First-principles data

| Crystal | Space group | Case | Theory | Remark | Result | expt. |
|---|---|---|---|---|---|---|
| Li2CuCo2O6 | C2/m | - | r2SCAN+U | - | net magnetic moment 0.0 μB per atom | - |
| W15Mo16Rh | F-43m | dilute Rh solute | r2SCAN | - | heat of solution of the dopant 0.70 eV; heat of solution of the dopant at saturation 1.10 eV; change of volume by one atom of the dopant -1.8 Å³; binding energy of the dopant with a vacancy 0.54 eV | - |
| Co2ZnSi | Fm-3m | - | r2SCAN | - | bulk modulus 214 GPa | - |
| Ba5SrO6 | C2/m | - | r2SCAN | - | formation energy -2.8 eV per atom | - |
| U2C2Se | C2/c | - | r2SCAN+rVV10 | - | formation energy -0.8 eV per atom | - |
| Fe3Co4Ge | Im-3m | - | r2SCAN | - | shear modulus 110 GPa; Young's modulus 279 GPa | - |
| W2Mn3Si | P63/mmc | (0001) surface | r2SCAN | - | surface energy 3.1 J/m² | - |
| Pb2Sb2Te5 | P-3m1 | - | r2SCAN+rVV10 | - | volume 34 Å³ per atom | - |
| cubic perovskite barium thorate | - | - | r2SCAN | - | electronic permittivity by r2SCAN 3.98 | - |
| Ca24FeRu5O36 | P-3 | - | HSE06 | - | calculated band gap 0.0 eV | - |
| InV3O9 | C2/c | - | DD-r2SCANH with spin-orbit coupling | - | excess of the least direct gap over the band gap by DD-r2SCANH 0.02 eV | - |
| Pd4AuB | C2/c | (111) surface plane | r2SCAN | - | surface energy 1.5 J/m² | - |
| BaYCuS3 | Cmcm | - | r2SCAN+rVV10 | - | volume 23 Å³ per atom | - |
| BiSb3Te6 | R-3m | - | the study of doping limits (r2SCAN+rVV10, against HSE06's band edges) | - | n-type doping limit below the conduction-band bottom 0.09 eV; p-type doping limit above the valence-band top -0.45 eV | - |
| Ta4SeS | P4mm | - | rev-vdW-DF2 | - | volume 18 Å³ per atom | - |
| strontium orthotellurate (Sr3TeO6) | P21/c | - | r2SCAN | - | net magnetic moment 0.0 μB per atom | - |
| Y3InO6 | Ia-3 | - | r2SCAN | - | calculated band gap 3.0 eV | Y1.5In0.5O3 (alloy, Ia-3): band gap = 4.7 eV (film, UV-vis transmission) |
| Sb2AsTe | R-3m | (10-11) surface plane | r2SCAN+rVV10 | perhaps lowered by a distortion | surface energy 0.3 J/m² | - |
| CaTiSe2 | R-3m | (10-14) surface plane | r2SCAN | - | surface energy 0.5 J/m² | - |
| calcium orthogermanate (Ca2GeO4) | Pnma | (121) surface plane | r2SCAN | - | surface energy 1.1 J/m² | - |
| Nb24As24Te24F | Fmmm | no spin | r2SCAN | - | calculated band gap 0.0 eV | - |
| ZrSe2S | P21/m | - | optB86b-vdW | - | calculated band gap 0.4 eV | - |
| ScRuZn2 | I4/mmm | - | r2SCAN | - | net magnetic moment 0.0 μB per atom | - |
| EuGe2-type calcium disilicide | - | (01-11) surface plane | the study of adsorption in BEEF-vdW (on RPBE's structures) | - | spread of the adsorption energy of H over BEEF-vdW's ensemble 0.09 eV; spread of the adsorption energy of CO over BEEF-vdW's ensemble 0.16 eV; spread of the adsorption energy of H less that of CO over BEEF-vdW's ensemble 0.12 eV | - |